Computed values

We ran r2SCAN+D3(BJ) on trigonal MoSnSi (space group P3_212, trigonal) ((0001) in-plane biaxial strain of -2%) and found that its volume is 16 Å³ per atom.
When trigonal PbSi7C8 (space group P3m1, trigonal) is calculated with RPBE (remark: doubtful: the gap is so narrow that the bands may be crossed or inverted), the calculated smallest direct gap is 1.374 eV.
When rhombohedral Zn7Se2Te5 (space group R3m, rhombohedral) is calculated with GGA-PBE, the lattice constant a is 4.289 Å, the lattice constant c is 73.35 Å, the density is 5.345 g/cm³, the mean distance to the nearest neighbour is 2.592 Å, the shortest distance from Zn to its first shell of neighbours is 2.486 Å and the longest distance from Zn to its first shell of neighbours is 2.676 Å.
We ran GW (G0W0 from PBE) on cubic PbF2 (space group Fm-3m, cubic) and found that its calculated smallest direct gap is 6.647 eV. Experimentally, it has a band gap of 5.0 eV (cubic).
We ran GGA-PBE on BaCaCu2O4 (space group Amm2) (on the lattice of BaSrCu2O4) and found that its mean distance to the nearest neighbour is 2.078 Å and its mean distance from the Ca site to its 7 nearest neighbours is 2.702 Å.
When cubic Li2RhGa (space group F-43m, cubic) is calculated with GGA-PBEsol, the volume is 13 Å³ per atom. Measurements on it find a volume of 13.72 Å³/atom (diffraction).
We ran GGA-PBEsol on monoclinic SnGe2Si3N8 (space group Pm, monoclinic) (at 5 GPa) and found that its volume is 12 Å³ per atom.
When tetragonal CSi9 (space group I-4m2, tetragonal) is calculated with PET-OMAD-S (machine-learned potential), the volume is 18 Å³ per atom.
We ran PBE+D3(BJ) on trigonal In3GaTe2Se2 (space group P3m1, trigonal) (-1% [1-100] uniaxial strain) and found that its mean electron effective mass is 0.06 electron masses.
When tetragonal WS3 (space group P4/nmm, tetragonal) is calculated with GGA-PBE, the lowest optical phonon at the zone centre (negative if imaginary) is -85.53 cm⁻¹.
When triclinic GeSiS2Se2 (space group P1, triclinic) (P1-ordered, unlike-pair fraction 58%) is calculated with rVV10 (remark: doubtful: it includes the strain energy of another functional's geometry), the energy relative to the C2 order with 67% unlike pairs is 1.005 meV/atom.
When tetragonal HfCoGa5 (space group P4/mmm, tetragonal) is calculated with MACE-MPA-0 (machine-learned potential), the volume is 16 Å³ per atom.
When orthorhombic Pb2TiHfO6 (space group Amm2, orthorhombic) (at 3 GPa) is calculated with HSE03, the calculated smallest direct gap is 3.150 eV.
When tetragonal TeCl2 (space group P4_2/mnm, tetragonal) is calculated with r2SCAN+D4, the formation energy is -0.4 eV per atom.
When HgZn6O7 (space group C2/m) is calculated with MACE-MPA-0 (machine-learned potential), the formation energy is -1.2 eV per atom.
We ran GGA-PBEsol on tetragonal TiCoCuAl (space group P4mm, tetragonal) (+1% [100] uniaxial strain) and found that its density of states within about 0.2 eV of the Fermi level is 0.712 states/eV per atom, its mean Fermi velocity is 3.004 10⁵ m/s, its energy relative to the unstrained cell is 0.672 meV/atom and its uniaxial stress, positive in tension is 1.507 GPa.
When rhombohedral NaNbN2 (space group R-3m, rhombohedral) ((0001) in-plane biaxial strain of +3%) is calculated with r²SCAN (remark: doubtful), the hole mass (harmonic mean over directions) is 0.332 m_e.
When cubic ZnMn2Se4 (space group Fd-3m, cubic) ([001] axis strained by +1.5%, remaining dimensions unchanged) is calculated with PW91, the density of states within about 0.4 eV of the Fermi level is 0.401 states/eV per atom, the spin polarisation near the Fermi level is 67.71 % and the largest spin moment on one atom is 3.787 μB.
When scheelite SrWO4 is calculated with HSE, the calculated band gap is 5.9 eV.
We ran HSE06@PBE on trigonal MgGeN2 (space group P3m1, trigonal) (+3% [0001] uniaxial strain) and found that its calculated smallest direct gap is 1.458 eV. As measured, MgGeN2 (Pna21) has a band gap of 4.28 eV (film, optical transmittance).
When a 2D sheet of HfZrSe4 is calculated with GGA-PBEsol, the electron affinity is 5.2 eV.
We ran GGA-PBEsol on orthorhombic MnPtTe2 (space group Imm2, orthorhombic) ((001) in-plane biaxial strain of +3.6%) (remark: doubtful) and found that its energy relative to the unstrained cell is 16.21 meV/atom.
When hexagonal WSe3 (space group P6/mmm, hexagonal) is calculated with HSE03, the calculated band gap is 0.0 eV.
We ran WC on tetragonal NaCuSe (space group P4/nmm, tetragonal) and found that its calculated band gap is 0.0 eV.
We ran EAM (force field) on Fe4PtNi3 (space group Cmmm) and found that its shear modulus (Hill average) is 48.08 GPa and its Young's modulus (Hill average) is 130.9 GPa.
We ran HSE on hexagonal Y2NiCoO6 (space group P-6m2, hexagonal) (remark: not the ground state) and found that its calculated band gap is 0.0 eV.
We ran DFT-LDA on hexagonal ScZnGe (space group P-62m, hexagonal) and found that its density is 6.160 g/cm³, its mean distance to the nearest neighbour is 2.583 Å, its lattice constant a is 6.658 Å, its lattice constant c is 3.854 Å and its mean distance from the Zn site to its 12 nearest neighbours is 2.846 Å.
When cubic CsSnBr3 (space group Pm-3m) (+1% uniaxial strain along [110]) is calculated with HSE06@PBE, the calculated smallest direct gap is 1.230 eV.
We ran GGA-PBEsol on hexagonal RuIr (space group P-6m2, hexagonal) ((0001) in-plane biaxial strain of -3.6%) and found that its density of states within about 0.2 eV of the Fermi level is 0.938 states/eV per atom, its mean Fermi velocity is 5.711 10⁵ m/s and its mean in-plane stress, positive in tension is -33.68 GPa.
We ran GGA-PBEsol on orthorhombic ZrTiGe2 (space group Pmma, orthorhombic) and found that its longest distance from Ge to its first shell of neighbours is 3.085 Å.
We ran AM05 on trigonal HfNbCrN3 (space group P3m1, trigonal) (-1% [0001] uniaxial strain) and found that its calculated band gap is 0.0 eV.
When rhombohedral PbMgSeTe (space group R3m, rhombohedral) is calculated with GGA-PBEsol, the volume is 27 Å³ per atom.